DFT results

Formula; Symmetry; Theory; Volume [Å³/atom]; measured
monoclinic Na4Mg4Sb3P; Cm; DFT (PBEsol); 29.7; -
monoclinic Al8Te3Se3S2; Pm; PET-OMAD-S+D3(BJ) (machine-learned potential); 24.6; -
tetragonal TaSn2GeO8; I-42m; DFT (PBE); 11.1; -
spinel MgIn2O4; Fd-3m; DFT (r2SCAN); 12.8; -
orthorhombic Fe3CoPdNi; Amm2; SevenNet-l3i5 (machine-learned potential); 12.3; -
orthorhombic ordered NiSi0.5Ge0.5; Pmc2_1; DFT (PBEsol); 12.5; -
tetragonal MnNiAl2; P4/mmm; SevenNet-l3i5 (machine-learned potential); 12.6; -
Pt2Mo-type VNi2; Immm; DFT (PBE); 11.5; volume 11.57 Å³/atom (diffraction)